Calculated properties

crystal, symmetry, case, functional, remark, result, lab value
Cs2AgYF6, Fm-3m, lattice fixed to that of Cs2NaYF6, PBE0@PBE, -, calculated min. direct gap 6.488 eV, -
CsHSO4 (cesium hydrogen sulfate), P21/c, -, HSE06@PBE, -, calculated electronic band gap 7.57 eV, -
SrAl2Si2, P-3m1, -, LAK, -, average volume per atom 22.8 A^3/atom, -
SbAgSn2Al2, P-6m2, -, PBEsol, doubtful, electronic DOS in a window of about ±0.2 eV centered on the Fermi energy 0.346 states/eV per atom, -
MgZnSe2, P3m1, "(0001) plane strained biaxially by +2.4%, remaining dimensions unchanged", PBEsol, -, calculated min. direct gap 1.227 eV, -
Fe4CoPdNi2, Amm2, -, EAM (force field), -, average volume per atom 12.0 A^3/atom, -
NaMnRhF6, P42nm, -, PBE+U, -, average volume per atom 13.6 A^3/atom, -
FeCo9, Amm2, uniaxial [010] strain of -1%, PET-OMat-S (machine-learned potential), -, E_strained − E_unstrained 0.832 meV per atom; stress along the uniaxial loading direction (positive for tension) -2.556 GPa, -
WPt2Te6, C2/m, -, SevenNet-l3i5 (machine-learned potential), -, bulk modulus B 18 GPa, -
Mg2SnSiP4, I-4, -, PBEsol, -, average volume per atom 22.7 A^3/atom, -
wurtzite gallium phosphide, P63mc, -, PBE, -, Hill shear modulus 50.55 GPa; E_VRH 124.0 GPa; single-crystal elastic constant C11 149.3 GPa; single-crystal elastic constant C12 45.86 GPa; single-crystal elastic constant C13 29.40 GPa, "GaP (F-43m): shear modulus = 56.5 GPa, Young's modulus = 140 GPa"
tetragonal zirconia, -, at 4 gigapascals, PBE, -, calculated electronic band gap 4.03 eV, "ZrO2 (tetragonal, P42/nmc) at ambient pressure: band gap = 5.8 eV"
B1 lithium chloride, -, -, GW (G0W0@LDA), -, calculated min. direct gap 9.238 eV, band gap = 9.4 eV
1T-SnSe2, P-3m1, +0.5% uniaxial strain along [11-20], MACE-MPA-0+D3(BJ) (machine-learned potential), -, E_strained − E_unstrained 0.154 meV per atom; stress along the uniaxial loading direction (positive for tension) 0.382 GPa, -
KRbAu2, Fm-3m, "(001) plane strained biaxially by -2.4%, remaining dimensions unchanged", PBE, -, wavenumber of the lowest-lying optical phonon at the Brillouin zone centre (negative if imaginary) 32.76 1/cm, -
Co15Al4, P4/mmm, -, SevenNet-l3i5 (machine-learned potential), -, Hill shear modulus 51.32 GPa; E_VRH 138.9 GPa; single-crystal elastic constant C11 186.6 GPa; single-crystal elastic constant C12 154.8 GPa; single-crystal elastic constant C13 143.1 GPa; single-crystal elastic constant C33 173.7 GPa, -